Formula; Symmetry; Case; Method; V/N [A^3/atom]; observed
C6H4N2O4; P21/c; at 1.5 GPa; PET-OMAD-S+D3(BJ) (machine-learned potential); 9; C6H4N2O4 (P21/c) at ambient pressure: volume 10.37 Å³/atom (90 K, diffraction)
triclinic Co2Cu2In2BiSb; P1; P1 order with 67% unlike pairs; GGA-PBEsol; 17; -
orthorhombic NiPtCuAl3; Pmm2; -; GGA-PBEsol; 16; -
monoclinic Cr2Ga2SeS5; Cm; no spin; rev-vdW-DF2; 18; -